First-principles data

formula; symmetry; system; functional; remark; result; observed
ordered Ta0.5Nb0.5Al3; P4/mmm; on the lattice of TaNbW6; PBEsol; -; theoretical energy gap 0.00 eV; -
Ni8Sn; I4/mmm; -; r2SCAN+SOC; -; "DOS within ~0.2 eV of EF 1.111 states/eV per atom; largest on-site spin moment 0.594 Bohr magnetons; largest absolute orbital contribution to an atom's magnetic moment 0.038 Bohr magnetons"; -
Ta2VC2Si; I4mm; -; r2SCAN+SOC; -; average volume per atom 13.2 A^3/atom; -
Mo2CP; P63/mmc; -; LDA; -; DOS within ~0.2 eV of EF 0.719 states/eV per atom; -
NaGeCl3; R3c; +2.25% biaxial strain in the (0001) plane; r2SCAN+D3(BJ)-ATM; -; average volume per atom 29.2 A^3/atom; -
ZrTiAl6; P4/mmm; -; r²SCAN; -; ΔHf -0.46 eV atom⁻¹; -
LiZrIrSn; F-43m; -; PBEsol; -; theoretical minimum direct energy gap 1.968 eV; -
Hf2ScN; P63/mmc; -; MS1; -; average volume per atom 17.6 A^3/atom; -
CdHg5Se2Te4; Cm; -; HSE06; -; average volume per atom 33.3 A^3/atom; -
CsRbNaP; P63mc; -; LDA (VWN); doubtful: it includes the strain energy of another functional's geometry; mixing energy relative to Rb2NaP and Cs2NaP in the P63/mmc structure 6.917 meV atom⁻¹; -
wurtzite BeS; P63mc; -0.75% biaxial strain in the (11-20) plane; r²SCAN; -; lowest zone-center optical phonon frequency (negative if imaginary) 164.6 1/cm; -
ordered MgSe0.2Te0.8; I-4m2; -; HSE06; -; theoretical energy gap 3.08 eV; -
Fe2Co3Ge; P-3m1; -3% uniaxial strain along [0001]; HSE06; -; "DOS within ~0.2 eV of EF 0.111 states/eV per atom; spin polarization P close to the Fermi level 99.93 %; largest on-site spin moment 3.313 Bohr magnetons; strain energy per atom 13.19 meV atom⁻¹; uniaxial stress σ (positive in tension) -12.25 GPa"; -
LiAgGa2S4; I-42m; -; WC; without LO-TO splitting; highest phonon wavenumber at q = 0 (without LO–TO splitting) 411 1/cm; -
LiCuGa2Se2S2; C2; -; r2SCAN+rVV10; -; ΔHf -0.90 eV atom⁻¹; -
AgSeO3; P21/m; -; LDA; doubtful; directionally averaged hole effective mass (harmonic mean) 3.200 m_0; -
ZnGa3Y4; Imm2; -; LDA; doubtful: it includes the strain energy of another functional's geometry; ΔHf -0.31 eV atom⁻¹; -
PdSnF6; R-3; -; rSCAN; doubtful: it includes the strain energy of another functional's geometry; ΔHf -2.11 eV atom⁻¹; -
Ti3O; R-3c; -; MS0; -; average volume per atom 13.7 A^3/atom; Ti3O (P-31c): volume = 13.72 Å³/atom (diffraction)
ordered Ga0.5Al0.5Sb; Pmm2; -; PET-OMAD-S (machine-learned potential); -; θD from elastic constants 256.4 K; -
CuAlI4; I-4; -; PBEsol; -; "lattice parameter along the a axis 6.147 angstrom; length of lattice vector c 11.31 angstrom; theoretical density 4.651 g/cc; mean nearest-neighbour distance 2.565 angstrom"; -
Li2BaTiO4; I-42m; -; LDA; -; theoretical energy gap 4.59 eV; -
WRh; Pmma; -; r²SCAN; -; intrinsic resistivity at 300 K 13.1 μΩ-cm; -
Cs2SiCl5Br; I4mm; -; PBEsol; without LO-TO splitting; highest phonon wavenumber at q = 0 (without LO–TO splitting) 410 1/cm; -
fct iron platinum; -; at 3 GPa; HSE06; -; theoretical energy gap 0.00 eV; -
rock-salt strontium oxide; -; -1.2% biaxial strain in the (110) plane; r²SCAN; -; "strain energy per atom 3.269 meV atom⁻¹; average in-plane stress (tensile positive) -2.380 GPa"; -
BeF2 (beryllium fluoride); I-42d; -; HSE06; -; "theoretical density 1.942 g/cc; lattice parameter along the a axis 4.771 angstrom; length of lattice vector c 7.064 angstrom"; BeF2 (amorphous, vitreous): density = 2 g/cm³
Ge5Si3; R3m; -1.2% uniaxial strain along [11-20]; HSEsol; -; "theoretical minimum direct energy gap 1.367 eV; strain energy per atom 1.545 meV atom⁻¹; uniaxial stress σ (positive in tension) -1.955 GPa"; -
La2AgCu; Amm2; -; r²SCAN; -; ΔHf -0.18 eV atom⁻¹; -
PdPtSb2; P-3m1; -; LDA; doubtful; mean carrier speed at the Fermi energy 7.132 10⁵ m/s; -
CuO (cupric oxide); P42/mmc; -; r2SCAN+D4; -; "DOS within ~0.2 eV of EF 0.552 states/eV per atom; mean carrier speed at the Fermi energy 2.971 10⁵ m/s"; -
ZnCd4SeTe4; Imm2; -; HSE06; -; theoretical minimum direct energy gap 1.454 eV; -